Calculated properties

* intermetallic Sr2Au2Bi (Cmmm): r²SCAN+SOC volume 28.5 Å³ per atom
* intermetallic MoRh4 (I4/mmm): PET-MAD-S 1.6 (machine-learned potential) volume 14.1 Å³ per atom
* niobium titanium molybdenum sulfide NbTiMoS6 (P3m1), (0001) biaxial strain, ε = +2%: GFN1-xTB (tight binding) (remark: doubtful: it relaxed to a cell whose proportions differ from the given one's by over 8%) volume 17.2 Å³ per atom
* intermetallic HgCu5 (P4/mmm): DFT (r2SCAN) volume 13.0 Å³ per atom
* intermetallic Ti5CuNi2 (I4/mmm): r²SCAN+rVV10 volume 14.1 Å³ per atom
* NaHoO2 (C2/m), P2/m order with 50% unlike pairs: DFT (PBEsol) volume 13.6 Å³ per atom
* barium vanadium hydride BaVH6 (R-3): GAM (remark: doubtful) volume 13.2 Å³ per atom
* lanthanum yttrium scandium oxide La2YScO6 (P2_1/c), (001) biaxial strain, ε = -0.8%: hybrid DFT (HSE06) volume 14.1 Å³ per atom
* titanium gallium bromide TiGaBr6 (R-3): DFT (r2SCAN) volume 26.9 Å³ per atom
* intermetallic Ti4RuAu (P4/mmm): PET-OMat-S (machine-learned potential) volume 16.3 Å³ per atom
* La6TiNbBi10 (P-31m): DFT (PBEsol) volume 28.6 Å³ per atom
* A-type Lu2O3 (P-3m1): DFT (PBEsol) volume 12.6 Å³ per atom [expt.: Lu2O3 (I213): volume 13.94 Å³/atom (diffraction)]